hexagonal PbAg2SiO4 in P-6m2
functional: PET-OMat-S (machine-learned potential)
remark: without LO-TO splitting
highest phonon wavenumber at q = 0 (without LO–TO splitting): 1057 cm-1

Rb3K2AuSb2 in R-3m
functional: PET-OMAD-S (machine-learned potential)
remark: without LO-TO splitting
highest phonon wavenumber at q = 0 (without LO–TO splitting): 165 cm-1

trigonal Cd2SrAs2 in P-3m1, under uniaxial strain of +0.8% in the [0001] direction
functional: SevenNet-0 (machine-learned potential)
remark: without LO-TO splitting
highest phonon wavenumber at q = 0 (without LO–TO splitting): 151 cm-1

Mg2GeS4 in P-3m1
functional: GGA-PBEsol
remark: without LO-TO splitting
highest phonon wavenumber at q = 0 (without LO–TO splitting): 417 cm-1

tetragonal AlMg4Se5 in I4/mmm
functional: PET-OMAD-S (machine-learned potential)
remark: without LO-TO splitting
highest phonon wavenumber at q = 0 (without LO–TO splitting): 253 cm-1

trigonal Lu3C2 in P-3m1
functional: HSE
remark: without LO-TO splitting
highest phonon wavenumber at q = 0 (without LO–TO splitting): 568 cm-1

SrCa2N2 in P-3m1
functional: GGA-PBEsol
remark: without LO-TO splitting
highest phonon wavenumber at q = 0 (without LO–TO splitting): 395 cm-1

PbGe2SeTe2 in I4/mmm
functional: GGA-PBEsol
remark: without LO-TO splitting
highest phonon wavenumber at q = 0 (without LO–TO splitting): 120 cm-1

monoclinic Co4NiRu in C2/m
functional: SevenNet-l3i5 (machine-learned potential)
remark: without LO-TO splitting
highest phonon wavenumber at q = 0 (without LO–TO splitting): 455 cm-1

tetragonal ScZn2PN4 in I-4
functional: MACE-MPA-0 (machine-learned potential)
remark: without LO-TO splitting
highest phonon wavenumber at q = 0 (without LO–TO splitting): 795 cm-1

Ti2Pd2GeSi in Pmc21
functional: PET-OMat-S (machine-learned potential)
remark: without LO-TO splitting
highest phonon wavenumber at q = 0 (without LO–TO splitting): 382 cm-1

Fe6AlSnC2 in Fm-3m
functional: GGA-PBEsol
remark: without LO-TO splitting
highest phonon wavenumber at q = 0 (without LO–TO splitting): 794 cm-1

Ti2MoPd in P4/mmm
functional: EAM (force field)
remark: without LO-TO splitting
highest phonon wavenumber at q = 0 (without LO–TO splitting): 243 cm-1

rhombohedral AlInZn3Se6 in R3
functional: MACE-MPA-0 (machine-learned potential)
remark: without LO-TO splitting
highest phonon wavenumber at q = 0 (without LO–TO splitting): 334 cm-1

orthorhombic UBC (uranium borocarbide) in Cmcm, (001) biaxial strain, ε = +0.8%
functional: r²SCAN
remark: without LO-TO splitting
highest phonon wavenumber at q = 0 (without LO–TO splitting): 936 cm-1

triclinic C32H30O8S2 in P-1, at 1.5 GPa
functional: r2SCAN+D3(BJ)
remark: doubtful: the cell isn't fully relaxed; without LO-TO splitting
highest phonon wavenumber at q = 0 (without LO–TO splitting): 3235 cm-1

antifluorite magnesium silicide, under uniaxial strain of +1.6% in the [111] direction
functional: r²SCAN
remark: without LO-TO splitting
highest phonon wavenumber at q = 0 (without LO–TO splitting): 287 cm-1
measured: unstrained Mg2Si (Fm-3m): highest zone-centre phonon 266.9 cm⁻¹ (300 K, infrared-active TO mode)

Ta8Ru in I4/mmm
functional: PET-OMAD-S (machine-learned potential)
remark: without LO-TO splitting
highest phonon wavenumber at q = 0 (without LO–TO splitting): 174 cm-1

cubic Ir4N in Pm-3m
functional: MACE-MPA-0 (machine-learned potential)
remark: without LO-TO splitting
highest phonon wavenumber at q = 0 (without LO–TO splitting): 416 cm-1

hexagonal AlInS3 in P63/mmc, ε_biax = +2% in the (10-10) plane, all other strains zero
functional: GGA-PBEsol
remark: without LO-TO splitting
highest phonon wavenumber at q = 0 (without LO–TO splitting): 430 cm-1

hexagonal Fe6NbGe4Si2 in P6/mmm
functional: PET-OMat-S (machine-learned potential)
remark: without LO-TO splitting
highest phonon wavenumber at q = 0 (without LO–TO splitting): 433 cm-1

α-krypton difluoride
functional: HSE06+D3
remark: without LO-TO splitting
highest phonon wavenumber at q = 0 (without LO–TO splitting): 532 cm-1

tetragonal GaZnCuIr in I-4m2
functional: PET-OMat-S (machine-learned potential)
remark: without LO-TO splitting
highest phonon wavenumber at q = 0 (without LO–TO splitting): 197 cm-1

RbLiPtF6 in P312
functional: GGA-PBEsol
remark: without LO-TO splitting
highest phonon wavenumber at q = 0 (without LO–TO splitting): 582 cm-1